First-principles data

zinc(II) selenide (ZnSe) (I4/m, tetragonal); HSE; volume: 28 Å3/atom; vs measured: ZnSe (F-43m): volume 22.55 Å³/atom (diffraction)